Calculated properties

[HSE06+D3] Zr3S2Se4 (R3), at 1.5 GPa: calculated smallest direct gap = 1.848 eV
[GGA-PBEsol] CaZn2P2 (P-3m1) (remark: doubtful): lattice thermal conductivity along the c axis at 300 K = 4.878 W/(m K); vs experimental value: thermal conductivity = 3.3 W/(m K) (295 K, experimental lattice thermal conductivity)
[GGA-PBEsol] tetragonal Nb₃B₂ (P4/mbm, tetragonal): volume = 12.4 Å³/atom
[GGA-PBEsol] monoclinic Al₂In₂PAsSb₂ (Cm, monoclinic), under uniaxial strain of -1.5% in the [100] direction: volume = 27.5 Å³/atom
[GGA-PBEsol] Be4IrIn (F-43m): volume = 10.6 Å³/atom
[PBEsol+DMFT] W5Mo (P-3m1), on the lattice of Ta5Mo: largest lasting moment of a d shell in the paramagnet = 0.070 μB, largest instantaneous moment of a d shell = 1.732 μB, mass enhancement of the quasiparticles = 1.020
[HSE] tetragonal rubidium niobate (P4mm, tetragonal): calculated band gap = 3.10 eV
[HSE06+D3(BJ)] rhombohedral BiTlSe₃ (R3m, rhombohedral), fixed BiInSe₃ cell: calculated band gap = 0.48 eV